Q: What does vdW-DF give for rhombohedral Li2BiNbO6 [R-3]?
A: The lowest optical phonon frequency at Γ (imaginary shown as negative) is 98.49 cm⁻¹.

Q: What does PBE give for Mg4Se3Te [P3m1]?
A: The hole effective mass (harmonic mean over directions) is 0.520 m₀.

Task: estimate the HSE06@PBE result for monoclinic TaNbO5 [P2/m] (+1.5% shear, axes [001] and [010]) (remark: doubtful: the cells may differ in a second way, such as a distortion that only some of them made, so their differences needn't come from the stated change).
Answer: calculated Eg 3.8 eV

Q: What does LDA give for hexagonal SnBeSSe [P-6m2] (under 4 GPa pressure)?
A: The calculated Eg^dir is 0.651 eV.

Q: What does PBEsol give for rhombohedral CoNiSi4 [R-3m] ((0001) plane strained biaxially by -1%)?
A: The atomic volume is 12 Å³ per atom.

Task: estimate the PBE+U result for orthorhombic LuCoSi2O7 [Cmme].
Answer: unit cell dimension a 7.713 Å, b-axis lattice constant 13.00 Å and unit-cell parameter c 4.551 Å

Task: estimate the SevenNet-0 (machine-learned potential) result for Sc3InGaN5 [R3m].
Answer: G_VRH 68.11 GPa, Young's modulus (Voigt–Reuss–Hill average) 182.3 GPa, elastic tensor component C11 302.7 GPa, elastic tensor component C12 149.6 GPa, elastic tensor component C13 115.5 GPa and elastic tensor component C33 323.8 GPa

Task: estimate the r²SCAN result for rhombohedral ordered GaP0.5Sb0.5 [R3m].
Answer: atomic volume 24 Å³ per atom

Q: What does MACE-MPA-0 (machine-learned potential) give for orthorhombic MgCoO2 [Pmn2_1] (remark: not the ground state; without LO-TO splitting)?
A: The highest Γ-point phonon frequency is 516 cm⁻¹.

Task: estimate the PBE result for Ge5Si2C3 [R3m].
Answer: electronic DOS in a window of about ±0.2 eV centered on the Fermi energy 0.184 states/eV per atom

Q: What does PBE+D3(BJ) give for trigonal W2Re2S5Se3 [P3m1]?
A: The electronic DOS in a window of about ±0.4 eV centered on the Fermi energy is 0.377 states/eV per atom.

Q: What does PET-OMat-S (machine-learned potential) give for stannite-type Cu2CoGeS4 (remark: not the ground state)?
A: The atomic volume is 19 Å³ per atom.
In the lab, it shows a volume of 18.35 Å³/atom (diffraction).

Q: What does HSE06 give for rhombohedral ordered AlAs0.5Sb0.5 [R3m]?
A: The calculated Eg is 1.1 eV.

Q: What does PBE0@PBE give for monoclinic Ga2AlN3 [Cc] ((001) plane strained biaxially by -2%)?
A: The calculated Eg^dir is 4.424 eV.
Experimentally, Ga2AlN3 (alloy, P63mc) has a band gap of 4.09 eV (film, photoluminescence peak).

Task: estimate the PBE result for alpha-CoSO4 (under 4.5 GPa pressure).
Answer: net magnetization 0.5 μ_B/atom

Q: What does rigid-ion Morse (force field) give for trigonal BaSr2Ti2SnO9 [P3m1] ((11-20) plane strained biaxially by +2%)?
A: The atomic volume is 13 Å³ per atom.

Q: What does SevenNet-0 (machine-learned potential) give for cubic Na2O [Pn-3m] (remark: without LO-TO splitting)?
A: The highest Γ-point phonon frequency is 448 cm⁻¹.

Task: estimate the PBE result for trigonal TiMoSe2 [P-3m1].
Answer: unit cell dimension a 3.398 Å, unit-cell parameter c 6.802 Å, density ρ 7.367 g/cm3 and ⟨dNN⟩ 2.589 Å

Q: What does PBEsol give for cubic CsLiTa2O6 [Fm-3m]?
A: The calculated Eg is 2.1 eV.

Q: What does GW (G0W0@PBE) give for monoclinic Sn2Ge2SSe3 [Pm]?
A: The calculated Eg^dir is 1.104 eV.

Q: What does RPBE give for Ir2B3 [C2/m] (+1.5% uniaxial strain along [001], other dimensions held)?
A: The electronic DOS in a window of about ±0.2 eV centered on the Fermi energy is 0.317 states/eV per atom.

Q: What does LDA give for Cd3HgSe2Te2 [Pmm2] (-1% biaxial strain in the (001) plane)?
A: The E(ε) − E(0) is 0.878 meV atom⁻¹ and the direction-averaged in-plane stress σip (positive for tension) is -0.435 GPa.

Task: estimate the WC result for trigonal KBa2Bi3O9 [P-3m1].
Answer: atomic volume 16 Å³ per atom

Q: What does WC give for ZrNbN2 [Imma]?
A: The formation energy from the elements is -1.8 eV per atom.

Task: estimate the PBE result for orthorhombic HfZrTiN3 [Imm2].
Answer: atomic volume 11 Å³ per atom

Q: What does PBEsol give for Li3Zn2Bi2 [C2/m]?
A: The density ρ is 6.851 g/cm3, the ⟨dNN⟩ is 2.719 Å, the unit cell dimension a is 9.660 Å, the b-axis lattice constant is 4.423 Å, the unit-cell parameter c is 6.520 Å and the interaxial angle β in the conventional cell is 97.68 degrees.

Q: What does PBEsol give for orthorhombic BaSrTi2O6 [Amm2]?
A: The effective mass of electrons is 0.57 m₀.

Task: estimate the SCAN result for trigonal GaB3N2As2 [P3m1].
Answer: electronic DOS in a window of about ±0.2 eV centered on the Fermi energy 0.126 states/eV per atom

Q: What does r2SCAN+D3(BJ) give for demicheleite-(Br) (BiSBr) [Pnma] (+0.75% uniaxial strain along [010])?
A: The hole effective mass (harmonic mean over directions) is 0.811 m₀, the E(ε) − E(0) is 0.240 meV atom⁻¹ and the tension-positive uniaxial stress is 0.398 GPa.

Q: What does r2SCAN+rVV10 give for cubic Sn3N4 [I-43d]?
A: The atomic volume is 15 Å³ per atom.

Task: estimate the GW (G0W0@PBE) result for trigonal PbSiCl6 [P312].
Answer: calculated Eg 5.6 eV

Task: estimate the PBEsol result for Hf2GeSiO8 [I-4] (+0.8% biaxial strain in the (001) plane).
Answer: atomic volume 10 Å³ per atom